Computed values

[DFT (r2SCAN)] Au2P5 in C2/m, No. 12: crystallographic density Dx = 6.61 g cm⁻³, energy above the convex hull of competing phases = 1 meV atom⁻¹, atomization energy per atom = 3.52 eV/atom
[DFT (r2SCAN)] Na2AgPO4 in I-42m, No. 121: mean atomic volume = 13.6 Å3/atom
[hybrid DFT (HSE06)] UO2 in Cmce, No. 64: mean atomic volume = 13.5 Å3/atom; vs observed: UO2 (Fm-3m): volume 13.63 Å³/atom (diffraction)
[DFT (r2SCAN)] CsNa2FeAs2 in C2/m, No. 12: net magnetic moment μ = 0.83 Bohr magnetons per atom
[DFT (r2SCAN)] AgSbTeO6 in P312: enthalpy of formation = -1.08 eV/atom
[r²SCAN+rVV10] LiMn2Zn2P3 in Cm, No. 8: enthalpy of formation = -0.50 eV/atom
[DFT (r2SCAN)] Ba3CdAl2Si3 in P-62m, No. 189: enthalpy of formation = -0.47 eV/atom
[DFT (PBE)] Lu3GaN in Pm-3m, No. 221: crystallographic density Dx = 10.32 g cm⁻³, atomization energy per atom = 5.04 eV/atom, DOS(EF) = 0.36 per eV per atom
[DFT (r2SCAN)] LuBiF6 in Pmc21, No. 26: net magnetic moment μ = 0.00 Bohr magnetons per atom
[DFT (PBE)] SrBeSi2N4 in P-62c, No. 190: theoretical smallest valence-to-conduction band separation at the same k-point = 3.02 eV
[r²SCAN+rVV10] LiCaBi in Pnma, No. 62: net magnetic moment μ = 0.00 Bohr magnetons per atom
[DFT (r2SCAN)] NaMnSb in P4/nmm, No. 129: theoretical bandgap energy = 0.83 eV
[hybrid DFT (HSE06)] CaScNTe in P4/nmm, No. 129: theoretical bandgap energy = 1.94 eV
[DFT (r2SCAN)] Ba2Cu2O5 in Pmmm, No. 47: mean atomic volume = 14.1 Å3/atom
[HSEsol] SrHgO2 in P63/mmc, No. 194: enthalpy of formation = -1.76 eV/atom
[DFT (PBE)] LaSnTe in I4/mmm: mean atomic volume = 31.6 Å3/atom
[r²SCAN+rVV10] LaPtAs in P-6m2: enthalpy of formation = -1.46 eV/atom
[DD-RSH-CAM with spin-orbit coupling] alpha-SnSe in Pnma, No. 62: theoretical minimum direct energy gap less the fundamental gap with the dielectric-dependent range-separated hybrid DD-RSH-CAM = 0.24 eV
[DFT (r2SCAN)] BaLa2S4 in I-42d, No. 122: bulk modulus B0 = 61 GPa
[DFT (PBEsol)] MgMn2B2 in Cmmm, No. 65: mean atomic volume = 9.7 Å3/atom
[r²SCAN+rVV10] 15R-ZnS in R3m: enthalpy of formation = -0.97 eV/atom; vs observed: ZnS (phase not stated): formation enthalpy -202.9 kJ/mol (298 K)
[DFT (r2SCAN)] LiCoIn2 in Fm-3m, No. 225: theoretical bandgap energy = 0.00 eV
[r²SCAN+D4] SiIF7 in P-1, No. 2: crystallographic density Dx = 3.22 g cm⁻³
[DFT (r2SCAN)] monoclinic GeP in C2/m, No. 12: enthalpy of formation = -0.02 eV/atom; vs observed: formation enthalpy -21 kJ/mol, or -0.11 eV/atom (298.15 K)